{"compound": "ZrMoSe4", "system": "sheet, +1% uniaxial strain in its plane, at right angles to a shortest lattice vector", "method": "GFN1-xTB (tight binding)", "remark": "doubtful: the gap is so narrow that the bands may be crossed or inverted", "computed smallest direct gap [eV]": 0.196}
{"compound": "rhombohedral Li16Nb2N8O", "space_group": "R-3", "method": "HSE06@PBE", "computed smallest direct gap [eV]": 4.681}
{"compound": "double perovskite Cs2InBiBr6", "space_group": "Fm-3m", "method": "PBE", "computed smallest direct gap [eV]": 0.565}
{"compound": "orthorhombic CsTlClF2", "space_group": "Imm2", "method": "HSE06@PBE", "computed smallest direct gap [eV]": 3.940}
{"compound": "monoclinic LaB3O6 (lanthanum metaborate)", "space_group": "C2/c", "method": "HSE06@PBE", "computed smallest direct gap [eV]": 8.005}
{"compound": "Zn4S2SeTe", "space_group": "P3m1", "method": "HSE06", "computed smallest direct gap [eV]": 1.276}
{"compound": "tetragonal LiSbO2", "space_group": "P4mm", "system": "-1.6% axial strain in the [110] direction", "method": "HSE06@PBE", "remark": "doubtful: the step to a band edge, which was taken from another method's bands, may not hold here", "computed smallest direct gap [eV]": 2.324}
{"compound": "CdS", "space_group": "P63mc", "system": "-0.75% uniaxial strain along [0001]", "method": "HSE06@PBE", "computed smallest direct gap [eV]": 2.057, "experimental value": "unstrained CdS (zincblende, F-43m): band gap = 2.4 eV (300 K, direct)"}
{"compound": "InAlSb2", "space_group": "R3m", "method": "RPBE", "computed smallest direct gap [eV]": 0.295}
{"compound": "tetragonal Na2HgO2", "space_group": "I4/mmm", "system": "+2.4% biaxial (001) strain at constant perpendicular cell length", "method": "LDA", "computed smallest direct gap [eV]": 1.748}
{"compound": "WMoS4", "space_group": "P-6m2", "system": "-2% biaxial strain in the (0001) plane", "method": "mBJ", "computed smallest direct gap [eV]": 1.796, "experimental value": "unstrained Mo0.5W0.5S2 (alloy, 2H, P63/mmc): smallest direct gap = 1.94 eV (80 K, reflectance spectroscopy)"}
{"compound": "tetragonal ordered TlCl0.5Br0.5", "space_group": "P4mm", "system": "in the Cs2ClBr lattice", "method": "HSEsol", "computed smallest direct gap [eV]": 3.510}
{"compound": "zinc-blende GaSb", "space_group": "F-43m", "system": "+3% uniaxial strain along [110]", "method": "B3LYP", "computed smallest direct gap [eV]": 0.625, "experimental value": "unstrained GaSb (sphalerite, F-43m): band gap = 0.68 eV (298 K)"}
{"compound": "ordered SnS0.5Se1.5", "system": "freestanding sheet", "method": "HSEsol", "computed smallest direct gap [eV]": 1.502}
{"compound": "zinc-blende gallium phosphide", "system": "-1% axial strain in the [110] direction", "method": "PBE0@PBE", "computed smallest direct gap [eV]": 3.439, "experimental value": "unstrained GaP (F-43m): smallest direct gap = 2.88 eV (0 K)"}
{"compound": "rock-salt magnesium oxide", "system": "+2% axial strain in the [111] direction", "method": "r2SCAN", "computed smallest direct gap [eV]": 5.337, "experimental value": "unstrained MgO (Fm-3m): band gap = 7.83 eV"}
{"compound": "3R-MoSSe", "space_group": "R3m", "method": "PBE+D3(BJ)", "computed smallest direct gap [eV]": 1.628}
{"compound": "Ba2ZrTiO6", "space_group": "Amm2", "system": "-3% biaxial strain in the (001) plane", "method": "HSE06", "computed smallest direct gap [eV]": 4.597}
{"compound": "W2MoTe2SSe3", "system": "freestanding sheet, strained +1.5% along both in-plane axes", "method": "HSE06@PBE", "computed smallest direct gap [eV]": 1.725}
{"compound": "orthorhombic Au2O3 (gold(III) oxide)", "space_group": "Fdd2", "method": "vdW-DF-C09", "computed smallest direct gap [eV]": 1.030}
{"compound": "orthorhombic ordered Sn0.5Ge0.5O2", "space_group": "Cmmm", "method": "PBEsol", "computed smallest direct gap [eV]": 0.929}
{"compound": "monoclinic ScCu2InO4", "space_group": "C2/m", "method": "PBEsol", "computed smallest direct gap [eV]": 1.245}
{"compound": "SnPbSeTe", "space_group": "R3m", "method": "HSE06", "computed smallest direct gap [eV]": 0.610}
{"compound": "orthorhombic ordered In0.5Ga0.5N", "space_group": "Pmc2_1", "system": "-0.75% axial strain in the [010] direction", "method": "HSE06@PBE", "computed smallest direct gap [eV]": 1.607, "experimental value": "In0.5Ga0.5N (alloy, wurtzite, P63mc): band gap = 1.75 eV (film, 295 K, optical absorption)"}
{"compound": "trigonal In3GaAl2N6", "space_group": "P3m1", "method": "HSE06@PBE", "computed smallest direct gap [eV]": 1.234}
{"compound": "monoclinic AlB2N3", "space_group": "C2/m", "method": "HSE06", "computed smallest direct gap [eV]": 4.439}
{"compound": "rhombohedral LiAgNb2O6", "space_group": "R3", "system": "under biaxial strain of +1.2% in the (0001) plane", "method": "HSE06@PBE", "computed smallest direct gap [eV]": 4.573}
{"compound": "tetragonal InPS4", "space_group": "I-4", "method": "HSE03", "computed smallest direct gap [eV]": 3.403, "experimental value": "band gap = 3.44 eV"}
{"compound": "SnO2", "space_group": "Pbcn", "system": "on the lattice of TiO2", "method": "PBEsol0", "computed smallest direct gap [eV]": 5.002, "experimental value": "SnO2 (Pbcn): band gap = 3.74 eV (film, optical transmission)"}
{"compound": "rock-salt SrS", "space_group": "Fm-3m", "method": "PBEsol", "computed smallest direct gap [eV]": 2.807, "experimental value": "smallest direct gap = 4.83 eV (NaCl structure, 2 K, at X)"}
{"compound": "half-Heusler HfNiSi", "system": "+1.5% axial strain in the [001] direction", "method": "HSE06", "computed smallest direct gap [eV]": 1.531}
{"compound": "YAH (yttrium orthoaluminate)", "method": "GW (G0W0@PBE)", "computed smallest direct gap [eV]": 5.939}